Computed values

r2SCAN+SOC predicts that V6BC3 (space group Amm2) has an average DOS within approximately ±0.2 eV of the Fermi level of 0.483 states/eV per atom.

PBE+D3(BJ) predicts that cubic diamond (C) (biaxial ε∥ = -1%, (001) plane) (remark: without LO-TO splitting) has a highest phonon wavenumber at q = 0 (without LO–TO splitting) of 1332 1/cm. Measurements on unstrained C (diamond, Fd-3m) find a highest zone-centre phonon of 1332 cm⁻¹ (single crystal, T2g, Raman).

DFT (r2SCAN) gives Lu2TaPO8 (space group Cm) an average electron effective mass of 1.32 mₑ.

SevenNet-l3i5+D3(BJ) (machine-learned potential) gives LuTaO4 (space group P-4m2) (remark: without LO-TO splitting) a highest phonon wavenumber at q = 0 (without LO–TO splitting) of 696 1/cm.

DFT (PBEsol) predicts that high-temperature cubic Ni3Sn has an E_form of -0.18 eV atom⁻¹. Experimentally, Ni3Sn (LT, P63/mmc) has a formation enthalpy of -93.8 kJ/mol (298 K).

DFT (PBE) gives Pb3Si3P8 (space group Pm) an average DOS within approximately ±0.4 eV of the Fermi level of 0.264 states/eV per atom.

DFT (PBEsol) predicts that SnGeSi (space group P-3m1) (ε_[11-20] = -2.25%, uniaxial) has a lattice parameter along the a axis of 4.151 angstrom, a length of lattice vector c of 10.27 angstrom, a ρ of 4.833 g/cm3, an average nearest-neighbor distance of 2.460 angstrom, a shortest Sn nearest-neighbour distance of 2.574 angstrom and a maximum distance from Sn to its first-shell neighbors of 2.803 angstrom.

DFT (PBEsol) gives ordered Mg0.5Zn0.5O (space group P4/mmm) (-4.5% uniaxial deformation along [100], cell otherwise fixed) (remark: without LO-TO splitting) a highest phonon wavenumber at q = 0 (without LO–TO splitting) of 506 1/cm.

DFT (PBEsol) predicts that SnSiO3 (space group P2/c) has an average electron effective mass of 0.35 mₑ.

LAK predicts that TaRu3 (space group Pm-3m) (ε_[110] = +1%, uniaxial) has an average DOS within approximately ±0.2 eV of the Fermi level of 1.109 states/eV per atom and an average Fermi velocity of 4.790 10⁵ m/s.

SevenNet-l3i5 (machine-learned potential) predicts that LaRu3Pb2 (space group P6/mmm) has an E_form of 0.19 eV atom⁻¹.

DFT (r2SCAN) gives ordered Hg0.2Zn0.8S (space group R3m) (remark: doubtful: it includes the strain energy of another functional's geometry) an E_form of -0.80 eV atom⁻¹.

DFT (PBEsol) predicts that HfZr3O8 (space group Pm) (+2.4% biaxial strain in the (001) plane) has a lattice parameter along the a axis of 5.507 angstrom, a cell length b of 3.493 angstrom, a length of lattice vector c of 7.464 angstrom, a ρ of 6.710 g/cm3, an average nearest-neighbor distance of 2.075 angstrom and a shortest Zr nearest-neighbour distance of 2.047 angstrom.

Tersoff (force field) predicts that ordered Ge0.375Si0.625 (space group Cm) has a mean atomic volume of 21.0 Å³ per atom.

DFT (PBEsol) predicts that rock-salt ScBi has a mean atomic volume of 26.2 Å³ per atom.

DFT (PBE) gives ordered GaP0.25As0.75 (space group Cm) an average electron effective mass of 0.03 mₑ. When GaP0.25As0.75 (alloy, F-43m) is measured, the electron mass is 0.15 m_e (5.7e+18 carriers per cm³, 300 K, n-type, reflectivity and Faraday rotation).

DFT (PBEsol) predicts that Li6MgF8 (space group Fm-3m) (+1% biaxial strain in the (110) plane) has a mean atomic volume of 9.2 Å³ per atom.

DFT (PBE) gives Cu3PO4F3 (space group R3) (constrained to the Sn3PO4F3 lattice) an average nearest-neighbor distance of 1.743 angstrom and a ⟨d⟩ from the Cu site to its 4 NNs of 2.003 angstrom.

rSCAN gives YHg (space group Pm-3m) (+2% biaxial strain in the (001) plane) a mean atomic volume of 25.9 Å³ per atom. Experiment gives unstrained YHg (Pm-3m) a volume of 24.96 Å³/atom (diffraction).

r2SCAN+D3(BJ) predicts that Bi2S3 (space group R-3m) has a lattice parameter along the a axis of 4.014 angstrom, a length of lattice vector c of 28.04 angstrom, a ρ of 6.546 g/cm3, an average nearest-neighbor distance of 2.773 angstrom, a shortest Bi nearest-neighbour distance of 2.723 angstrom and a maximum distance from Bi to its first-shell neighbors of 2.973 angstrom. Experimentally, Bi2S3 (bismuthinite, Pnma) has a density of 6.78 g/cm³.

DFT (LDA) predicts that Ga2BAs3 (space group Imm2) (biaxial ε∥ = -1%, (010) plane) (remark: without LO-TO splitting) has a highest phonon wavenumber at q = 0 (without LO–TO splitting) of 621 1/cm.

DFT (PBEsol) predicts that an atomically thin sheet of ordered Hf0.5Zr0.5S2 has a theoretical direct band gap of 1.164 eV.

GW (G0W0 from PBEsol) gives SnGeO3 (space group Amm2) a theoretical band-gap energy of 2.81 eV.

PET-OMat-S (machine-learned potential) gives hexagonal Pd2Si (pressure: 7.5 GPa) a mean atomic volume of 13.8 Å³ per atom. As measured, Pd2Si (P-62m) at ambient pressure has a volume of 13.94 Å³/atom (diffraction).

AM05 gives Sn3SiO8 (space group Pmmm) (-1% biaxial strain in the (010) plane) an average electron effective mass of 0.19 mₑ.

DFT (LDA) gives PbGeO3 (space group Cm) an E_form of -1.57 eV atom⁻¹.

WC predicts that PbSi4 (space group R3m) has an E_form of 0.28 eV atom⁻¹.

GFN1-xTB (tight binding) predicts that ordered WS1.25Se0.75 (space group P3m1) (biaxial ε∥ = -2%, (0001) plane) has a strain energy per atom of 10.37 meV per atom and an average of the two in-plane principal stresses (tension taken as positive) of -4.866 GPa.

PET-MAD-S 1.6 (machine-learned potential) predicts that a sheet of GaSBr (-0.5% biaxial strain in its plane) has a strain energy per atom of 0.431 meV per atom and a mean in-plane stress (σxx + σyy)/2 (negative in compression) of -0.476 N/m.

DFT (PBEsol) gives rutile NbO2 (pressure: 3 GPa) a theoretical band-gap energy of 0.00 eV. Experimentally, NbO2 (I41/a) at ambient pressure has a band gap of 0.88 eV.

DFT (PBEsol) gives AlGa2N3 (space group Imm2) (+1.5% biaxial strain in the (001) plane, other dimensions held) a strain energy per atom of 6.422 meV per atom and an average of the two in-plane principal stresses (tension taken as positive) of 6.021 GPa.

rev-vdW-DF2 gives GeBi2Sb2Te7 (space group P-3m1) (remark: doubtful: the gap is so narrow that the bands may be inverted) a reciprocal of the direction-averaged inverse hole effective mass of 0.058 mₑ.